First-principles data

VZr<sub>8</sub> (space group I4/mmm, No. 139); HISS (remark: not the ground state; doubtful); density of states within about 0.2 eV of the Fermi energy: 1.327 states/eV per atom
GaAl3BAs5 (space group R3m), R3m order with 14% unlike pairs; DFT-PBEsol; mean atomic volume: 21 Å³ per atom
Zn<sub>2</sub>Hg<sub>4</sub>CdBeTe<sub>8</sub> (space group Cm, No. 8), pressurized to 2 GPa; DFT-PBEsol; mean atomic volume: 30 Å³ per atom
CoPbS<sub>2</sub> (space group P4/nmm, No. 129); PET-OMat-S (machine-learned potential); modulus of rigidity (Hill average): 15.73 GPa; VRH-averaged elastic modulus E: 43.48 GPa; elastic modulus C<sub>11</sub>: 102.9 GPa; elastic modulus C<sub>12</sub>: 61.92 GPa; elastic modulus C<sub>13</sub>: 35.75 GPa; elastic modulus C<sub>33</sub>: 88.67 GPa
CdPb<sub>5</sub>Se<sub>3</sub>Te<sub>3</sub> (space group P3m1, No. 156); DFT (r2SCAN); mean atomic volume: 31 Å³ per atom
CaGeO3 wollastonite (space group P-1); DFT (r2SCAN); mean atomic volume: 15 Å³ per atom [lab value: volume = 14.31 Å³/atom (diffraction)]
IrSc<sub>3</sub>O<sub>6</sub> (space group R-3, No. 148), (0001) in-plane biaxial strain of -0.5%; DFT-PBEsol; strain energy E<sub>s</sub>: 0.395 meV/atom; mean biaxial stress (tension positive): -0.989 GPa
Sn<sub>2</sub>CdCa<sub>4</sub> (space group R-3m, No. 166); hybrid DFT (HSE06); density of states within about 0.2 eV of the Fermi energy: 0.119 states/eV per atom
BiSn<sub>3</sub>Ni<sub>4</sub>Ba<sub>2</sub> (space group P-4m2, No. 115); DFT (LDA); ΔH<sub>f</sub>: -0.4 eV per atom
GeSi<sub>3</sub> (space group P-4m2, No. 115); DFT (r2SCAN); ΔH<sub>f</sub>: 0.0 eV per atom
GaAl<sub>5</sub>N<sub>5</sub>As (space group P1, No. 1); PBEsol+D3; calculated smallest direct gap: 0.965 eV
Sn2Ge2SeTe3 (space group I4/mmm); PET-OMAD-S (machine-learned potential); ΔH<sub>f</sub>: -0.2 eV per atom
TlAgSiSe<sub>4</sub> (space group I-4, No. 82); PBE0; calculated energy gap: 2.2 eV
La2GaAl4Si (space group Amm2); LAK (remark: doubtful: it includes the strain energy of another functional's geometry); ΔH<sub>f</sub>: -0.5 eV per atom
MgCd<sub>3</sub>S<sub>3</sub>Se (space group Amm2, No. 38); hybrid DFT (HSE06); calculated energy gap: 2.2 eV
LaSH (space group P-6m2, No. 187), pressurized to 9 GPa; DD-r2SCANH; calculated smallest direct gap: 3.497 eV
AgMnSc<sub>2</sub>C (space group P4/mmm, No. 123), strained +0.75% in shear between [001] and [110]; DFT (r2SCAN); reflectance at 589 nm: 38.68 %; index of refraction at 589 nm: 2.583; extinction coefficient κ (λ = 589 nm): 2.002; index of refraction at 193 nm: 1.545; extinction coefficient κ (λ = 193 nm): 1.877
rhombohedral BaTiO3 (space group R3m); WC (remark: doubtful: it includes the strain energy of another functional's geometry); ΔH<sub>f</sub>: -3.2 eV per atom [lab value: BaTiO3 (P4mm): formation enthalpy = -394.8 kcal/mol]
Ga<sub>2</sub>Mn<sub>5</sub>Ge (space group I-4m2, No. 119), (001) in-plane biaxial strain of -1%; DFT (r2SCAN) (remark: not the ground state); magnetization M: 0.0 μB per atom
In<sub>5</sub>MnLa (space group P4/mmm, No. 123), (100) in-plane biaxial strain of -1%; PET-OMat-S (machine-learned potential); strain energy E<sub>s</sub>: 1.753 meV/atom; mean biaxial stress (tension positive): -1.125 GPa
TlFeRuTa (space group F-43m, No. 216); hybrid DFT (HSE06); frequency of the lowest Γ-point optical mode (negative values denote imaginary frequencies): 136.1 cm^-1
In<sub>3</sub>Co<sub>4</sub>Ge (space group P4/mmm, No. 123), pressurized to 10 GPa; PET-OMat-S (machine-learned potential); mean atomic volume: 14 Å³ per atom
Ga<sub>2</sub>LiSc<sub>2</sub> (space group P4/mbm, No. 127); HISS (remark: without LO-TO splitting); top zone-centre optical mode: 411 cm^-1
Al<sub>2</sub>Cu<sub>2</sub>SeTe<sub>3</sub> (space group C2, No. 5); MS2; calculated smallest direct gap: 1.348 eV
Nb<sub>2</sub>SiC (space group P6<sub>3</sub>/mmc, No. 194), (0001) in-plane biaxial strain of -1%; OFR2; calculated energy gap: 0.0 eV
Au<sub>2</sub>GeSe<sub>3</sub> (space group P31m, No. 157); DFT-PBEsol; ΔH<sub>f</sub>: 0.0 eV per atom
CdZrO<sub>3</sub> (cadmium zirconate) (space group Pnma, No. 62), pressurized to 20 GPa; hybrid DFT (HSE06); longest center-to-vertex distance in the O coordination polyhedron: 2.287 Å; (V − V<sub>0</sub>)/V<sub>0</sub>: -8.669 %
LiCuPdLa (space group R3m, No. 160); hybrid DFT (HSE06); ΔH<sub>f</sub>: -0.5 eV per atom
2H β-CuCNS, -3% axial strain in the [11-20] direction; mBEEF; direction-averaged hole mass m<sub>h</sub> (harmonic mean): 0.965 mₑ
CaFe2Si2 (space group I4/mmm), -1% uniaxial strain along [001]; hybrid DFT (HSE06); magnetization M: 0.5 μB per atom
IrCoSi (space group P4/nmm); TPSS; density of states within about 0.2 eV of the Fermi energy: 1.080 states/eV per atom
K2CdGeSe4 (space group I-4); TPSSh; calculated energy gap: 2.4 eV